Computed values

Q: What does EAM (force field) give for CoPtAl$_5$ (space group Cm, no. 8)?
A: The bulk modulus B$_0$ is 107 GPa.

Q: What does PET-MAD-S 1.6 (machine-learned potential) give for wurtzite indium monophosphide?
A: The bulk modulus B$_0$ is 65 GPa.
As measured, InP (F-43m) has a bulk modulus of 72.7 GPa.

Q: What does MACE-MPA-0 (machine-learned potential) give for Ta$_4$NbCr$_3$C$_4$ (space group Pm, no. 6)?
A: The bulk modulus B$_0$ is 228 GPa.

Q: What does PET-OMAD-S (machine-learned potential) give for HfTiVN$_3$ (space group P$\bar{3}$m1, no. 164)?
A: The bulk modulus B$_0$ is 273 GPa.

Q: What does PET-MAD-S 1.6+D3(BJ) (machine-learned potential) give for SnPtS$_4$ (space group C2/m, no. 12)?
A: The bulk modulus B$_0$ is 44 GPa.

Q: What does DFT-PBE give for omega-phase titanium?
A: The bulk modulus B$_0$ is 118 GPa.
As measured, it has a bulk modulus of 107 GPa (equation of state from high pressure-temperature diffraction).

Q: What does optB88-vdW give for elemental manganese (space group Im$\bar{3}$m, no. 229) (remark: not the ground state)?
A: The bulk modulus B$_0$ is 238 GPa.
As measured, Mn (I-43m) has a bulk modulus of 131 GPa (powder, X-ray diffraction in a diamond anvil cell to 42 GPa).

Q: What does PET-MAD-S 1.6 (machine-learned potential) give for TlGa$_3$AlP$_5$ (space group R3m, no. 160)?
A: The bulk modulus B$_0$ is 74 GPa.

Q: What does PET-MAD-S 1.6 (machine-learned potential) give for BaSeO3 (space group P21/m) (on the lattice of SrSeO3)?
A: The bulk modulus B$_0$ is 95 GPa.

Task: estimate the PET-OMat-S (machine-learned potential) result for Na$_9$Ga$_4$ (space group Cmcm, no. 63).
Answer: bulk modulus B$_0$ 15 GPa

Q: What does MACE-MPA-0 (machine-learned potential) give for GaAl$_2$B$_3$As$_6$ (space group P3m1, no. 156)?
A: The bulk modulus B$_0$ is 75 GPa.

Task: estimate the PET-OMat-S (machine-learned potential) result for ordered Mg$_{0.25}$Cd$_{0.5}$Zn$_{0.25}$Te (space group Cm, no. 8).
Answer: bulk modulus B$_0$ 36 GPa

Task: estimate the PET-MAD-S 1.6+D3(BJ) (machine-learned potential) result for cubic strontium difluoride.
Answer: bulk modulus B$_0$ 75 GPa
In experiments on SrF2 (Fm-3m), the bulk modulus is 70 GPa (fluorite).

Task: estimate the DFT-PBE result for alpha-Mg3Bi2 (space group P-3m1).
Answer: bulk modulus B$_0$ 39 GPa
Experiment gives it a bulk modulus of 37 GPa (trigonal CaAl2Si2-type, 300 K, equation of state fit to powder XRD).

Q: What does DFT-r2SCAN give for Pb$_3$STe$_2$ (space group P$\bar{3}$m1, no. 164)?
A: The bulk modulus B$_0$ is 46 GPa.

Task: estimate the DFT-PBEsol result for alpha-elemental iron.
Answer: bulk modulus B$_0$ 222 GPa
As measured, it has a bulk modulus of 162 GPa (high-pressure X-ray diffraction).

Task: estimate the DFT-PBE result for NbSiC$_2$ (space group P3m1, no. 156).
Answer: bulk modulus B$_0$ 194 GPa

Q: What does SevenNet-0 (machine-learned potential) give for BiRuO$_3$ (space group R3c, no. 161) (remark: doubtful: it relaxed to a cell whose proportions differ from the given one's by over 8%)?
A: The bulk modulus B$_0$ is 116 GPa.

Q: What does DFT-PBEsol give for Ga$_6$PAs$_2$Sb$_3$ (space group Pm, no. 6)?
A: The bulk modulus B$_0$ is 60 GPa.

Q: What does PET-OMat-S (machine-learned potential) give for CoAuTe$_4$ (space group P2$_1$/c, no. 14)?
A: The bulk modulus B$_0$ is 64 GPa.

Task: estimate the Stillinger-Weber (force field) result for Zn$_6$S$_5$Te (space group P3m1, no. 156).
Answer: bulk modulus B$_0$ 105 GPa

Task: estimate the DFT-PBE result for ordered Ba$_{0.5}$Ca$_{0.5}$TiO$_3$ (space group P4mm, no. 99) (remark: doubtful).
Answer: bulk modulus B$_0$ 71 GPa

Q: What does EAM (force field) give for hcp nickel?
A: The bulk modulus B$_0$ is 161 GPa.
Experiment gives Ni (fcc, Fm-3m) a bulk modulus of 186 GPa.

Task: estimate the PBEsol+D3(BJ) result for ordered In$_{0.5}$Ga$_{0.5}$Te (space group R3m, no. 160).
Answer: bulk modulus B$_0$ 39 GPa

Q: What does MACE-MPA-0 (machine-learned potential) give for BiLuO3 (space group P3m1)?
A: The bulk modulus B$_0$ is 144 GPa.

Task: estimate the DFT-r2SCAN result for In5GaAs5Sb (space group P3m1).
Answer: bulk modulus B$_0$ 55 GPa

Q: What does PET-MAD-S 1.6 (machine-learned potential) give for ordered SrMo$_{0.5}$W$_{0.5}$O$_4$ (space group I$\bar{4}$, no. 82)?
A: The bulk modulus B$_0$ is 75 GPa.

Q: What does DFT-PBEsol give for wurtzite AlN (space group P63mc)?
A: The bulk modulus B$_0$ is 202 GPa.
Measurements on it find a bulk modulus of 210 GPa (wurtzite, 300 K, adiabatic, derived from single-crystal stiffnesses).

Task: estimate the SevenNet-l3i5 (machine-learned potential) result for CuAu-ordered In$_{0.5}$Ga$_{0.5}$Sb.
Answer: bulk modulus B$_0$ 32 GPa

Q: What does DFT-PBE give for ordered Sn$_{0.5}$Si$_{0.5}$O$_2$ (space group P$\bar{4}$2$_1$m, no. 113)?
A: The bulk modulus B$_0$ is 205 GPa.

Task: estimate the GFN1-xTB (tight binding) result for ordered Ge$_{0.1}$Si$_{0.9}$ (space group Cm, no. 8).
Answer: bulk modulus B$_0$ 83 GPa

Task: estimate the MACE-MPA-0 (machine-learned potential) result for ordered Zr$_{0.25}$Ti$_{0.75}$Si$_{0.5}$Ge$_{0.5}$ (space group Pm, no. 6).
Answer: bulk modulus B$_0$ 150 GPa